We ran HSE06 on ordered Hg0.4Zn0.6S [#160] (uniaxial strain ε = -3% along [1-100]) and found that its mean transverse strain is 0.966 %.

When Mo2AgLuO8 [#164] (external pressure of 5 GPa) is calculated with HSE06, the volume is 15.5 Å³ per atom.

We ran PBEsol on N-Nb2O5 [C2/m] (+1.5% biaxial strain in the (100) plane) and found that its volume is 14.3 Å³ per atom. In experiments on unstrained Nb2O5 (C2/c), the volume is 11.91 Å³/atom (diffraction).

We ran HSE06 on AgNCO [R3m] and found that its calculated smallest direct gap is 3.395 eV and its hole mass (harmonic mean over directions) is 1.263 m_e.

We ran LAK on Sn2MgSrSe4 [#65] (+3% equibiaxial strain in (100)) (remark: doubtful: so small a gap may close between the k-points) and found that its median energy of the optical transitions is 2.477 eV.

When Sc2In2C [R-3m] is calculated with r2SCAN+SOC, the calculated band gap is 0.00 eV.

We ran revM06 on tetragonal CHN [#107] and found that its calculated band gap is 10.21 eV.

When Hg2Ge2PAs3 [C2] (-0.5% biaxial strain in the (001) plane) is calculated with SG4, the energy relative to the unstrained cell is 0.511 meV/atom and the mean in-plane stress, positive in tension is -0.608 GPa.

We ran PBEsol on Co3PuC [#221] and found that its bulk modulus is 220 GPa.

When ZrAuIn [F-43m] is calculated with PBEsol, the volume is 22.0 Å³ per atom.

We ran PET-OMAD-S (machine-learned potential) on CuAu-ordered copper indium sulfide (-0.8% equibiaxial strain in (001)) and found that its volume is 20.7 Å³ per atom. As measured, unstrained CuInS2 (I-42d) has a volume of 21.22 Å³/atom (diffraction).

When NiCuTi4 [#123] (external pressure of 2 GPa) is calculated with rVV10, the density of states within about 0.2 eV of the Fermi level is 0.634 states/eV per atom.

When ZrMo2O8 (zirconium molybdate) [#164] (external pressure of 6 GPa) is calculated with SCAN+rVV10, the volume is 12.4 Å³ per atom. In experiments on ZrMo2O8 (C2/c) at ambient pressure, the volume is 13.00 Å³/atom (diffraction).

We ran PET-MAD-S 1.6 (machine-learned potential) on Ag2TaHf5 [#115] (uniaxial strain ε = +1.2% along [001]) and found that its energy relative to the unstrained cell is 1.751 meV/atom and its uniaxial stress, positive in tension is 2.374 GPa.

We ran r2SCAN50 on ZnCd2SSe2 [#36] and found that its calculated band gap is 4.50 eV.

We ran r²SCAN on AgCaAs [#187] and found that its elastic Debye temperature is 257.0 K. In the lab, AgCaAs (P-62m) shows a Debye temperature of 278 K (single crystal, calorimetric, low-temperature Cp/T fit with T^3 and T^5 terms).

When wolframite-type indium vanadate [#13] (+2% (100) biaxial strain, out-of-plane dimension fixed) is calculated with PBE0, the calculated smallest direct gap is 3.647 eV.

We ran EAM (force field) on Co3W [#166] and found that its volume is 12.2 Å³ per atom. Measurements on Co3W (P63/mmc) find a volume of 11.69 Å³/atom (diffraction).

When SnGa2Te [#122] (uniaxial strain ε = +1.5% along [100]) is calculated with r²SCAN, the energy relative to the unstrained cell is 0.954 meV/atom and the uniaxial stress, positive in tension is 0.733 GPa.

We ran SevenNet-l3i5 (machine-learned potential) on Ta4Li3NaO12 [#204] (remark: without LO-TO splitting) and found that its top optical phonon is 872 cm⁻¹.

We ran r2SCAN+rVV10 on CuMn7O8 [#123] (remark: not the ground state) and found that its density of states within about 0.4 eV of the Fermi level is 0.238 states/eV per atom, its spin polarisation near the Fermi level is 76.91 % and its largest spin moment on one atom is 4.336 μB.

We ran HSE06 on Cu2BaSiSe4 [#23] (uniaxial strain ε = +1.6% along [100]) and found that its longest distance from Ba to its first shell of neighbours is 3.399 Å and its mean transverse strain is -0.735 %.

We ran HSE06 on MnSi (manganese monosilicide) [#221] (remark: doubtful: it includes the strain energy of another functional's geometry) and found that its energy of formation is 0.60 eV per atom. In the lab, MnSi (P213) shows a formation enthalpy of -14.48 kcal/mol (298 K).

When IrMn3 [#139] is calculated with SOGGA11, the calculated band gap is 0.00 eV. Measurements on IrMn3 (L12 (AuCu3 type), Pm-3m) find a band gap of 0 eV (metallic, no gap).

When SnHgRb2Se4 [#121] is calculated with r²SCAN, the volume is 31.2 Å³ per atom.

When InCu3AuNi [#187] is calculated with RPA@r2SCAN, the energy of formation is -0.01 eV per atom.

When Ru3VNbGe2 [#160] is calculated with TPSS, the density of states within about 0.2 eV of the Fermi level is 0.076 states/eV per atom.

We ran PET-OMAD-S (machine-learned potential) on Be8CoIrAl2 [P-4m2] (+1% uniaxial strain along [100]) and found that its energy relative to the unstrained cell is 0.911 meV/atom and its uniaxial stress, positive in tension is 3.123 GPa.

When TeSO4 [#15] is calculated with LDA, the hole mass (harmonic mean over directions) is 2.445 m_e.

When C9H5N [P-1] (at 1.5 GPa) is calculated with RS-DDH, the calculated band gap is 4.86 eV.

We ran PBEsol on TlAgNa2F6 [#146] (-1% equibiaxial strain in (11-20)) and found that its mean electron mass is 0.57 electron masses.

We ran PBEsol+DMFT on Ni4In [#71] and found that its calculated band gap is 0.00 eV.